Compound; Space group; Case; Theory; Remark; Result; measured
orthorhombic LuAlHfO5; Amm2, #38; P = 2 GPa; r²SCAN; -; "lattice parameter a 10.39 angstrom; b-axis length 3.835 angstrom; c-axis lattice parameter 10.30 angstrom; calculated density 7.455 g/cm^3; mean nearest-neighbour distance 1.970 angstrom; min. O–1NN distance 1.840 angstrom"; -
3R-InSe; -; +2% strain applied along the [0001] axis; PBE+D3(BJ); -; volume per atom 29.7 Å³/atom; -
BiSbSe3; -; sheet; GGA-PBE; -; computed band-gap energy 0.64 eV; -
Ti4SeS7; -; 2D sheet, +0.75% uniaxial strain along the shortest lattice vector; r²SCAN; doubtful: the cells may differ in a second way, such as a distortion that only some of them made, so their differences needn't come from the stated change; EA 5.70 eV; -
orthorhombic SrPbRu2O6; Pmn2_1, #31; -; GGA-PBEsol; -; total magnetic moment per atom 0.33 Bohr magnetons per atom; -
tetragonal ZrSiO4; P-4m2, #115; at the lattice parameters of ZrTiO4; GGA-PBE; -; computed minimum vertical band gap 1.060 eV; -
rhombohedral Zr3GeO8; R-3m, #166; -; SevenNet-0 (machine-learned potential); -; volume per atom 10.9 Å³/atom; Zr3GeO8 (I-42m): volume 10.91 Å³/atom (diffraction)
BAs; -; 2D sheet; HSE06@PBE; -; computed band-gap energy 1.20 eV; -
HfWN2; P3m1; -; PW91; -; "D(E) averaged from about 0.2 eV below to about 0.2 eV above E_F 0.255 states/eV per atom; Fermi velocity averaged over the Fermi surface 2.315 10⁵ m/s"; -
rhombohedral KLiTa2O6; R3, #146; P = 6 GPa; MACE-MPA-0 (machine-learned potential); -; volume per atom 12.0 Å³/atom; -
tetragonal ZrO2; -; P = 7.5 GPa; optB88-vdW; -; lowest optical phonon frequency at Γ (imaginary shown as negative) 146.6 1/cm; -
monoclinic NbOI2; C2, #5; -3% uniaxial deformation along [001], cell otherwise fixed; optB86b-vdW; -; computed band-gap energy 0.80 eV; NbOI2 (C2): optical gap 1.74 eV (nanostructure, 100 nm, optical absorption)
zinc-blende HgSe; F-43m, #216; ε_biax = +4.5% in the (001) plane; GGA-PBE; -; "strain-induced change in total energy 12.66 meV atom⁻¹; mean biaxial stress (tension positive) 1.448 GPa"; -
tetragonal Fe2PtCo; I4/mmm, #139; -; PET-OMat-S (machine-learned potential); -; "isotropic shear modulus μ (Hill approximation) 126.8 GPa; Young's modulus E in the Hill approximation 296.9 GPa; elastic stiffness coefficient c11 231.2 GPa; elastic stiffness coefficient c12 113.0 GPa; elastic stiffness coefficient c13 107.5 GPa; elastic stiffness coefficient c33 234.8 GPa"; -
zinc-blende GaBi; F-43m; -; PET-OMat-S (machine-learned potential); -; "aggregate compressional wave velocity V_P 2.975 km s⁻¹; speed of sound (shear waves, polycrystal) 1.649 km s⁻¹; Debye temperature (elastic) 169.0 K"; -
InGaAlAs3; Cm; -; PBE+D3; -; lowest optical phonon frequency at Γ (imaginary shown as negative) 59.14 1/cm; -
TaNbMo2Se8; -; 2D sheet, uniaxial ΔL/L_0 = +0.75% along the in-plane direction orthogonal to a shortest lattice vector; r²SCAN; -; "D(E) averaged from about 0.2 eV below to about 0.2 eV above E_F 0.484 states/eV per atom; strain-induced change in total energy 0.531 meV atom⁻¹; uniaxial stress (tension positive) 0.730 N/m"; -
HfSnS2Se2; -; 2D sheet, uniaxial ΔL/L_0 = -2% along the in-plane direction orthogonal to a shortest lattice vector; HSE; doubtful; EA 6.03 eV; -
SrO2; Cmmm; at 4 GPa; rSCAN; -; computed band-gap energy 3.11 eV; -
wurtzite AlN; P63mc; -1% biaxial strain in the (0001) plane; GGA-PBE; -; "strain-induced change in total energy 3.097 meV atom⁻¹; mean biaxial stress (tension positive) -4.627 GPa"; -
Cs2TaNbO6; Fm-3m; at 2.5 GPa; DFT-LDA; -; "lattice parameter a 8.109 angstrom; calculated density 7.917 g/cm^3; mean nearest-neighbour distance 2.195 angstrom; average nearest-neighbor distance at the 12-coordinate Cs site 2.867 angstrom"; -
hexagonal Nb6AlSiC4; P-6m2, #187; -; revPBE; -; volume per atom 13.4 Å³/atom; -
BiSbTe3; -; 2D sheet, in-plane strain: +2%, biaxial; DFT-LDA; -; EA 4.87 eV; -
tetragonal LaIrSi3; I4mm, #107; -; PET-OMat-S (machine-learned potential); without LO-TO splitting; ω_max(Γ) 373 1/cm; -